Q: What does revPBE give for RuCo$_3$Si$_4$ (R3, no. 146) (uniaxially strained by +1% along [1$\bar{1}$00], zero transverse strain)?
A: The density of states within about 0.2 eV of the Fermi energy is 0.572 states/eV per atom, the degree of spin polarisation around E$_F$ is -48.64 % and the maximum atom-resolved spin moment is 0.282 μB.

Q: What does DFT-PBEsol give for Mg2CdZnTe4 (Pm) (remark: without LO-TO splitting)?
A: The ω$_{max}$(Γ) is 274 1/cm.

Q: What does DFT-PBE give for ZB GaAs (+2% uniaxial strain parallel to [110]) (remark: without LO-TO splitting)?
A: The ω$_{max}$(Γ) is 255 1/cm.
Experimentally, unstrained GaAs (F-43m) has a highest zone-centre phonon of 269 cm⁻¹ (far-infrared ellipsometry).

Task: estimate the MACE-MPA-0 (machine-learned potential) result for PtIrGeSi (Pmn2$_1$, no. 31).
Answer: atomic volume 16 Å³/atom

Q: What does DFT-PBEsol give for CrMoC (P3m1, no. 156)?
A: The density of states within about 0.2 eV of the Fermi energy is 0.664 states/eV per atom and the avg. Fermi velocity v$_F$ is 4.214 10⁵ m/s.

Task: estimate the DFT-PBEsol result for AuAgIn$_3$ (C2, no. 5).
Answer: mean distance between the In site and its first-shell neighbors 2.961 Å

Task: estimate the DFT (LDA) result for Cr3SnO8 (C2/m) (+0.75% biaxial strain in the (001) plane).
Answer: atomic volume 10 Å³/atom

Q: What does DFT-PBE give for InGa$_3$As$_4$ (Cm, no. 8) (under biaxial strain of -0.8% in the (100) plane)?
A: The a-axis lattice constant is 15.41 Å, the b is 4.106 Å, the c is 7.115 Å, the crystallographic density D$_x$ is 5.179 g/cm^3, the average nearest-neighbour interatomic distance is 2.506 Å and the d$_{min}$(As–first shell) is 2.467 Å.